Calculated properties

Within r²SCAN, Sc4ZrS [C2/c, No. 15] (pressurized to 2 GPa) is found to have a maximum distance from S to its first-shell neighbors of 2.527 angstrom and a relative volume change of -2.731 %.
Within r²SCAN+D3(BJ), ordered MoS0.5Se1.5 [Cm, No. 8] is found to have a volume of 20 Å^3/atom.
PtSe2 [P21/c, No. 14] was studied in HSE06, where its computed E_gap equals 1.9 eV. In the lab, PtSe2 (1T, P-3m1) shows a band gap of 0.62 eV (film, bilayer, scanning tunneling spectroscopy).
Au2GaAsSe4 [I-4, No. 82] was studied in GGA-PBEsol (remark: doubtful: the gap is so narrow that the bands may be inverted), where its mh* (harmonic average over directions) equals 0.475 mₑ.
Bi2MoO6 [I-42m, No. 121] was studied in PET-OMat-S (machine-learned potential), where its volume equals 16 Å^3/atom. As measured, Bi2MoO6 (Pca21) has a volume of 13.64 Å³/atom (diffraction).
Y4C3 [I-43d, No. 220] (pressurized to 1.5 GPa) was studied in GGA-PBEsol (remark: doubtful: the gap is so narrow that the bands may be inverted), where its CBM effective mass equals 0.09 mₑ.
BaCoSn3 [I4mm, No. 107] was studied in GGA-PBEsol, where its volume equals 25 Å^3/atom.
Within r²SCAN, SrCoCuGe2 [I-4m2, No. 119] is found to have an average DOS within approximately ±0.2 eV of the Fermi level of 0.392 states/eV per atom, a spin polarization near the Fermi level of -9.32 % and a maximum spin magnetic moment on a single atom of 1.615 μB.
HfNi4S4 [I-42m, No. 121] was studied in LDA, where its ΔHf equals -0.7 eV atom⁻¹.
C5H3Br2N [Fmm2, No. 42] was studied in PET-MAD-S 1.6+D3(BJ) (machine-learned potential), where its ΔHf equals 0.0 eV atom⁻¹.
Within PET-OMat-S (machine-learned potential), Au3PdSn3 [R-3, No. 148] (remark: without LO-TO splitting) is found to have a top zone-centre optical mode of 150 cm^-1.
Zr3AlC [Pm-3m, No. 221] (under biaxial strain of -0.5% in the (001) plane) was studied in PET-OMat-S (machine-learned potential), where its strain energy Es equals 0.820 meV atom⁻¹ and its average in-plane stress (tensile positive) equals -1.412 GPa.
Mg4SiGeO8 [F-43m] was studied in HSE06, where its computed minimum direct energy gap equals 5.997 eV.
SbS [P-3m1] (+0.5% biaxial strain in the (0001) plane) was studied in PET-OMat-S+D3(BJ) (machine-learned potential), where its strain energy Es equals 0.300 meV atom⁻¹ and its average in-plane stress (tensile positive) equals 0.385 GPa.
Within MACE-MPA-0 (machine-learned potential), Ti2Co3Al [P4/mmm, No. 123] (under biaxial strain of -2.25% in the (001) plane) is found to have a strain energy Es of 8.135 meV atom⁻¹ and an average in-plane stress (tensile positive) of -4.145 GPa.
Within MACE-MPA-0+D3(BJ) (machine-learned potential), CaZn7O8 [P3m1, No. 156] is found to have a ΔHf of -1.7 eV atom⁻¹.